Ni5SiTe2 (I4/mmm) | r2SCAN+rVV10 | shear modulus μ 40 GPa | Young's modulus 96 GPa
scandium sesquiselenide (Sc2Se3) (R-3m) | r²SCAN | shear modulus μ 17 GPa | Young's modulus 41 GPa
SnTiBiTlO6 (R3m) | r²SCAN | shear modulus μ 50 GPa | Young's modulus 128 GPa
CoScB4 (Cmmm) | r²SCAN | shear modulus μ 190 GPa | Young's modulus 448 GPa
Bi2Y2Te (P4/nmm) | r²SCAN | shear modulus μ 29 GPa | Young's modulus 75 GPa
trimagnesium diantimonide (Mg3Sb2) (P2/m) | r²SCAN | shear modulus μ 13 GPa | Young's modulus 36 GPa [measured: Mg3Sb2 (P-3m1): shear modulus = 15.7 GPa (resonant ultrasound spectroscopy), Young's modulus = 41 GPa (approximate value)]
GaAl3S6 (P1) | r²SCAN | shear modulus μ 26 GPa | Young's modulus 64 GPa
cobalt monoboride (CoB) (Pnma) | r²SCAN | shear modulus μ 164 GPa | Young's modulus 422 GPa
AlDySrO4 (I4mm) | r²SCAN | shear modulus μ 107 GPa | Young's modulus 265 GPa
AgYTe2 (P-42_1m) | r²SCAN | shear modulus μ 22 GPa | Young's modulus 57 GPa
MgSiBO3F3 (R3) | r2SCAN+rVV10 | shear modulus μ 97 GPa | Young's modulus 239 GPa
Ga2Ir3S2 (R-3m) | r2SCAN+rVV10 | shear modulus μ 77 GPa | Young's modulus 199 GPa
ZrSc2NaO2N2 (P6_3/mmc) | r2SCAN+rVV10 | shear modulus μ 111 GPa | Young's modulus 271 GPa
Ag4Lu (I4/m) | r²SCAN | shear modulus μ 34 GPa | Young's modulus 91 GPa
Fe2CsAs2 (I4/mmm) | r²SCAN | shear modulus μ 25 GPa | Young's modulus 60 GPa
WInN2 (P-6m2) | r²SCAN | shear modulus μ 85 GPa | Young's modulus 216 GPa
Hf4Sb5Te3 (Pmm2) | r²SCAN | shear modulus μ 48 GPa | Young's modulus 121 GPa
WAs2Te2 (R3m) | r2SCAN+rVV10 | shear modulus μ 27 GPa | Young's modulus 64 GPa
W3NaTe3 (P6_3/m) | r2SCAN+rVV10 | shear modulus μ 23 GPa | Young's modulus 59 GPa
Ti2BO (Cmcm) | r²SCAN | shear modulus μ 159 GPa | Young's modulus 384 GPa
UPt2S4 (I4_1/a) | r²SCAN | shear modulus μ 26 GPa | Young's modulus 73 GPa
α-LiSiON | r²SCAN | shear modulus μ 90 GPa | Young's modulus 213 GPa
Ta3Lu2N4 (I4/mmm) | r²SCAN | shear modulus μ 118 GPa | Young's modulus 305 GPa
AlIn3GeSiAs4 (Pmn2_1) | r2SCAN+rVV10 | shear modulus μ 36 GPa | Young's modulus 92 GPa